DFT results

Crystal; Space group; System; Theory; Remark; Result; measured
Cs₄Fe₂O₅; C2/c; -; PBE+U; -; enthalpy of formation -1.7 eV per atom; -
ClLiNNb; P6̄m2; under biaxial strain of +2.4% in the (0001) plane; r²SCAN+D3(BJ); -; mean atomic volume 14 Å3/atom; -
B₅PSm; P4mm; uniaxial [001] strain of +2.4%; DFT-PBE; -; mean atomic volume 12 Å3/atom; -
MnFePdPt; Pmm2; on the lattice of MnFePdNi; DFT (LDA); -; calculated energy band gap 0.0 eV; -
Mn₂NiS₂Se; P3m1; under biaxial strain of +2% in the (112̄0) plane; revPBE; doubtful; calculated energy band gap 0.0 eV; -
ordered Sn₀.₅Si₀.₅O₂; Cmmm; under biaxial strain of +2% in the (001) plane, other dimensions fixed; GW (G0W0 from PBEsol); -; calculated min. direct gap 3.575 eV; -
ordered GeS₀.₆Se₁.₄; P3m1; -; rev-vdW-DF2; -; "density 5.084 g cm⁻³; average nearest-neighbor distance 2.533 Å; cell length a 3.563 Å; mean distance d_avg of the 6 nearest atoms from the Ge site 2.542 Å"; -
WC-type molybdenum monophosphide; -; under biaxial strain of +2.4% in the (0001) plane, other dimensions fixed; optB88-vdW; -; lowest zone-center optical phonon frequency (negative if imaginary) 346.4 cm⁻¹; -
Cs₃F₇Fe₂; I4/mmm; -; PBE+U; -; "cell length a 4.408 Å; c 23.10 Å"; -
HfNi5; F-43m; -; DFT-PBE; -; enthalpy of formation -0.3 eV per atom; -
La2HfN2Se2; P-6m2; -; DFT-r2SCAN; doubtful: the gap is so narrow that the bands may be inverted; hole conductivity effective mass (directional harmonic mean) 0.193 m₀; -
O₉Pb₃SnTi₂; Pmm2; -; revTPSS; -; me* 0.72 m₀; -
Fe₂Mn; Fmmm; sheared by +3% between the [001] and [100] axes; DFT-PBE; -; "average nearest-neighbor distance 2.410 Å; minimum distance from Fe to its nearest neighbors 2.410 Å; longest Fe bond length in the first coordination shell 2.499 Å"; -
purple plague (AuAl₂); Fm3̄m; -; DFT-PBEsol; -; "cell length a 6.001 Å; density 7.711 g cm⁻³; average nearest-neighbor distance 2.599 Å; minimum distance from Au to its nearest neighbors 2.599 Å; longest Au bond length in the first coordination shell 2.599 Å"; a = 6 Å (face-centred cubic), density 7.5 g/cm³ (C1)
SSb₂Te₂; R3m; under biaxial strain of +1% in the (0001) plane, other dimensions fixed; PBE+D3(BJ); without LO-TO splitting; highest Γ-point phonon frequency 205 cm⁻¹; -
rock-salt ScS; Fm-3m; +1.5% biaxial strain in the (111) plane; DFT-PBE; -; lowest zone-center optical phonon frequency (negative if imaginary) 297.6 cm⁻¹; -
monoclinic soda ash; -; -; MACE-MPA-0 (machine-learned potential); -; mean atomic volume 12 Å3/atom; volume 11.56 Å³/atom (295 K, diffraction)
AsLi₂O₆Ta; R3; -; DFT-r2SCAN; -; enthalpy of formation -2.3 eV per atom; -
ordered In₀.₅Al₀.₅N; Cm; under biaxial strain of +1.2% in the (100) plane; HSE06@PBE; -; calculated energy band gap 2.2 eV; In0.5Al0.5N (alloy, wurtzite, P63mc): optical gap 2.56 eV (film, sputtered on sapphire, degenerate n-type 10^20-10^21 cm-3, Burstein-Moss shifted)
Hg₂Te₃Zn; C2; -; HSE06@PBE; -; calculated min. direct gap 1.373 eV; -
ordered InAs₀.₅Sb₀.₅; P4̄m2; P = 1.5 GPa; RPBE; -; calculated energy band gap 0.0 eV; InAs0.5Sb0.5 (alloy, zinc blende, F-43m): band gap 0.11 eV (film, 5 K, magneto-infrared transmission)
β-cobalt monoaluminide; -; -; DFT-r2SCAN; -; "elastic constant C44 163.3 GPa; Poisson's ratio (Voigt–Reuss–Hill average) 0.225; longitudinal wave speed cL in a polycrystal 7.724 km s⁻¹; transverse sound velocity vt of the polycrystalline aggregate 4.599 km s⁻¹; ΘD (elastic) 677.1 K"; Debye temperature 630 K (calorimetric, adiabatic low-temperature calorimetry)
dhcp Co; P63/mmc; -; MACE-MPA-0 (machine-learned potential); -; mean atomic volume 11 Å3/atom; Co (Fm-3m): volume 11.13 Å³/atom (diffraction)
GeSc₄Te₇; P3̄m1; under biaxial strain of -1.6% in the (0001) plane; rev-vdW-DF2; -; "energy difference ΔE with respect to the unstrained lattice 4.243 meV per atom; mean in-plane stress σ∥ (positive = tensile) -1.408 GPa"; -